First-principles data

formula & symmetry & case & functional & remark & result & lab value \\
\hline
K2AgBiSb2 & P-4m2 & - & DFT-PBEsol & doubtful & density of states within about 0.2 eV of the Fermi level 0.145 states/eV per atom & - \\
Zn6Te5S & P31m & - & DFT (r2SCAN) & - & volume 26.9 Å³ per atom & - \\
ThPtSn & F-43m & - & PET-OMat-S (machine-learned potential) & - & lowest optical phonon at the zone centre (negative if imaginary) 108.1 cm⁻¹ & - \\
NiPdSi2 & P21/m & - & DFT-PBE & - & density 6.711 g/cm³; mean distance to the nearest neighbour 2.352 Å; lattice constant a 5.419 Å; lattice constant b 3.403 Å; lattice constant c 5.939 Å; β of the conventional cell 90.47 ° & - \\
Al3P2As & I-4m2 & - & PBE+D4 & - & transverse speed of sound in a polycrystal 4.019 km/s; elastic Debye temperature 481.5 K & - \\
ordered Ga0.5Al0.5P & P3m1 & - & GFN1-xTB (tight binding) & - & volume 21.9 Å³ per atom & - \\
ordered SnS0.5Se1.5 & P-3m1 & ordering with P-3m1 symmetry, 12% of pairs unlike & DFT (r2SCAN) & - & calculated band gap 0.77 eV & - \\
AuIn4 & Ccce & (001)-plane biaxial strain: +0.75% & DFT-PBE & - & volume 26.2 Å³ per atom & - \\
hexagonal-diamond Ge & - & sheared by +1.5% between the [1-100] and [0001] axes & Tersoff (force field) & - & energy relative to the unstrained cell 0.851 meV/atom; shear stress 0.803 GPa & - \\
MnCo2NiAl4 & Pmmm & ordered P4/mmm structure & DFT-PBE & doubtful: it includes the strain energy of another functional's geometry & energy relative to the Pmmm order 9.368 meV/atom & - \\
ordered In0.5Al0.5N & Pmc2_1 & (001)-plane biaxial strain: +2.4% & DFT (LDA) & - & volume 12.9 Å³ per atom & - \\
Cd3SeTe2 & P-6m2 & - & DFT (r2SCAN) & - & density of states within about 0.2 eV of the Fermi level 0.219 states/eV per atom & - \\
WC-type MoP & - & pressure: 5 GPa & DFT-PBEsol & without LO-TO splitting & highest zone-center phonon 427 cm⁻¹ & MoP (P-6m2) at ambient pressure: highest zone-centre phonon 409 cm⁻¹ (single crystal, Raman at room temperature) \\
Mo6C5 & C2/m & ε_[100] = +2%, uniaxial & DFT-PBEsol & - & density of states within about 0.4 eV of the Fermi level 0.593 states/eV per atom; energy relative to the unstrained cell 4.023 meV/atom; uniaxial stress, positive in tension 6.075 GPa & - \\
corundum-type In2O3 & - & pressure: 2 GPa & PBE0@PBE & - & calculated band gap 3.42 eV & In2O3 (corundum (α), R-3c) at ambient pressure: optical gap 3.7 eV \\
TaW2 & I4/mmm & - & EAM (force field) & - & bulk modulus 263 GPa & - \\
AlTaO4 & P-4m2 & - & DFT-PBE & - & volume 10.0 Å³ per atom & AlTaO4 (C2/m): volume 11.73 Å³/atom (diffraction) \\
monoclinic RhBi2 & - & - & DFT (LDA) & - & density of states within about 0.4 eV of the Fermi level 0.361 states/eV per atom & - \\
W2MoS6 & P3m1 & - & DFT (r2SCAN) & - & hole mass (harmonic mean over directions) 0.711 m_e & - \\
Ba2MnMoO6 & Fm-3m & pressure: 4 GPa & DFT-PBE & - & volume 13.2 Å³ per atom & Ba2MnMoO6 (Fm-3m) at ambient pressure: volume 13.62 Å³/atom (diffraction) \\
ordered In0.5Ga0.25Al0.25P & Cm & - & HSE06@PBE & - & calculated smallest direct gap 2.005 eV & - \\
RuNiGeSi & Pm & - & SevenNet-0 (machine-learned potential) & - & shear modulus (Hill average) 43.03 GPa; Young's modulus (Hill average) 117.1 GPa & - \\
TaNbO5 & Pm & - & DFT-PBEsol & doubtful & electron effective mass 0.51 electron masses & - \\
Mo5B2Si & I4/mcm & at 10 GPa & vdW-DF2 & - & calculated band gap 0.00 eV & Mo5B2Si (I4/mcm) at ambient pressure: band gap 0 eV (a metal, no gap) \\
Ta2O5 & Cmmm & +1.6% biaxial strain in the (001) plane, other dimensions held & DFT-PBEsol & - & energy relative to the unstrained cell 12.47 meV/atom; mean in-plane stress, positive in tension 8.699 GPa & - \\
Al4BiAs2Sb & R3m & - & r2SCAN+D4 & - & volume 26.4 Å³ per atom & - \\
TiTaNbC3 & P3m1 & - & DFT-PBE & - & volume 11.0 Å³ per atom & - \\
ordered In0.5Ga0.5As & P3m1 & - & DFT-PBEsol & - & bulk modulus 60 GPa & - \\
ordered W0.5Mo0.5Ge0.5Si1.5 & Amm2 & (100)-plane biaxial strain: +0.5% & DFT-PBEsol & - & volume 13.8 Å³ per atom & - \\
Zn6S3SeTe2 & P3m1 & - & DFT (LDA) & - & formation energy -0.63 eV per atom & - \\
Na4FeO3 & Cc & ferromagnetic & mBJ & - & magnetic moment 0.50 μB per atom & - \\
Cd5S3Se2 & R3m & - & PET-OMAD-S+D3(BJ) (machine-learned potential) & - & lowest optical phonon at the zone centre (negative if imaginary) 21.64 cm⁻¹ & - \\